First-principles data

| compound | space group | case | measured | theory | remark | result |
|---|---|---|---|---|---|---|
| hcp ruthenium | - | biaxially strained by +2.25% in the (0001) plane | - | rSCAN | - | DOS within ~0.2 eV of EF 0.780 states/eV per atom; Fermi-surface average of vF 6.847 10⁵ m/s |
| SrRuO3 | Pnma | - | volume = 12.08 Å³/atom (diffraction) | r2SCAN | - | average volume per atom 12.1 Å3/atom |
| GeSe (germanium selenide) | - | two-dimensional crystal | - | PBE | - | hole effective mass (harmonic mean over directions) 0.202 m_e |
| Ba2PbHf3O9 | P4/mmm | +1.5% biaxial strain in the (110) plane | - | PBE | doubtful | energy relative to the unstrained structure 5.992 meV atom⁻¹ |